Computed values

compound & space group & system & functional & remark & result & observed \\
\hline
BN & P-6m2 & sheet, 2 layers & LDA & - & calculated smallest valence-to-conduction band gap at the same k-point 4.294 eV & BN (hexagonal (h-BN), P63/mmc): smallest direct gap 6.45 eV (film, doped, 300 K, photocurrent excitation spectroscopy) \\
Hf4ZrC5 (100) surface & C2/m & 18.9 Å thick film & r²SCAN & - & electron work function 3.8 eV & - \\
NiSi & Pmmn & - & GGA-PBEsol & - & lattice parameter along the a axis 2.948 Å; b-axis length 3.277 Å; c lattice constant 4.676 Å & a = 3.027 Å (powder XRD, on the paper's own axes) \\
Hf3Si3N8 & R3 & C_N (next to 3 Si), x_C = 12.5% & HSE & - & calculated gap between the highest occupied and lowest unoccupied levels 1.832 eV; net spin magnetic moment per cell 1 Bohr magnetons; largest local magnetic moment (spin contribution) 0.394 Bohr magnetons & - \\
Cr2In & I4/mmm & (110) surface, 6.4 Å film & r²SCAN & - & calculated energy band gap 0.0 eV & - \\
zinc telluride (ZnTe) & - & (110) surface, 4.4 Å thick film & GGA-PBEsol & - & VBM depth below vacuum 5.4 eV & ionisation energy 5.76 eV ((110) face) \\
K3Mg2CdF9 & P-3m1 & - & GGA-PBEsol & doubtful & harmonic mean of the directional hole effective masses 2.419 m_e & - \\
tistarite (titanium(III) oxide) & - & (0001) surface, 4.7 Å thick film & GGA-PBE & - & electron work function 3.3 eV & Ti2O3 (R-3c): work function 3.9 eV (single crystal, (10-12) face, UHV cleaved) \\
SnGeSi4 (010) surface & Imm2 & film thickness: 8.0 Å, termination: H & GGA-PBEsol & - & EA 3.7 eV & - \\
GaBNAs & P-6m2 & - & mBJ & - & calculated energy band gap 0.4 eV & - \\
indium phosphide (InP) & - & - & GW (G₀W₀@PBE) & - & calculated energy band gap 0.8 eV & band gap 1.35 eV (sphalerite, at Γ) \\
WC-type MoN & P-6m2 & (11-20) surface, 12.8 Å film & r²SCAN & - & mean nearest-neighbour distance 2.139 Å; geometric slab thickness excluding atomic radii 11.32 Å; minimum atomic pair distance r_min 2.080 Å & - \\
FeRh2Ni (11-20) surface & P-6m2 & 6.5 Å thick film & GGA-PBEsol & doubtful & electronic density of states near the Fermi level (within about 0.2 eV) 2.004 states/eV per atom & - \\
Zr2S3Se & P3m1 & P_S (site 2 of 3), 1 out of 12 & PBE+D3(BJ) & - & lattice parameter along the a axis 3.623 Å; c lattice constant 11.90 Å; average bond length at the dopant site (3 nearest neighbors) 2.500 Å; per-atom volume change ΔV/V_0 1.280 % & - \\
gallium oxide (Ga2O3) & R-3 & (11-20) surface, 10.2 Å thick film & RPBE & doubtful: it includes the strain energy of another functional's geometry & surface energy γ 0.9 J/m^2 & - \\
Ga4AlAs5 (11-20) surface & Cm & 4.0 Å thick film & LDA & - & calculated smallest valence-to-conduction band gap at the same k-point 1.892 eV & Al0.2Ga0.8As (alloy, F-43m): band gap 1.7 eV (film, host layers of quantum well solar cell) \\